Calculated properties

VPd2Ni in #123 by HSE => incompressibility 196 GPa
Ti3Ag in Pm-3n by GGA-PBEsol => density of electronic states g(E) within roughly 0.4 eV on either side of the Fermi level 1.244 states/eV per atom, highest Gamma-point phonon wavenumber of the calculated cell 300.4 cm-1
BaMg2SbBi in #156 by GGA-PBEsol => formation energy per atom -0.71 eV/atom
Sc2RuNi in P4/mmm by r²SCAN => cell parameter a 3.205 Å, unit-cell edge length c 6.235 Å, density ρ 6.474 g/cm^3, mean NN distance 2.750 Å
Ca2SSe in P4/mmm by r²SCAN => lowest zone-center optical phonon frequency (negative if imaginary) 102.7 cm-1, direction-averaged optical dielectric constant 4.832, average lattice thermal conductivity at 300 K 13.01 W m-1 K-1, lattice thermal conductivity perpendicular to the c axis at 300 K 13.70 W m-1 K-1, κL,c(300 K) 11.61 W m-1 K-1, orientation-averaged phonon thermal conductivity at 300 K for isotopically pure material 13.74 W m-1 K-1
NbRh in #123 by BEEF-vdW => volume per atom 16.0 A^3/atom [observed: volume = 15.38 Å³/atom (diffraction)]
Ta2NbAu in P4/mmm by GGA-PBEsol => formation energy per atom -0.07 eV/atom
ScAuO2 in #194 by N12 => volume per atom 13.5 A^3/atom
AZTS in #7, (001)-plane biaxial strain: +0.75% by HISS+SOC => computed Eg^dir 2.422 eV, E_strained − E_unstrained 0.723 meV per atom, average in-plane normal stress (+ tensile, − compressive) 0.672 GPa
BaPbBO3Br in #143 by GGA-PBEsol => volume per atom 22.3 A^3/atom
Co4NiAu in P4/mmm by r2SCAN-L => formation energy per atom 0.14 eV/atom
LuCo2 in #141 by r²SCAN => density of electronic states g(E) within roughly 0.4 eV on either side of the Fermi level 0.822 states/eV per atom, spin polarization near EF -55.15 %, maximum site-projected spin moment 1.505 μB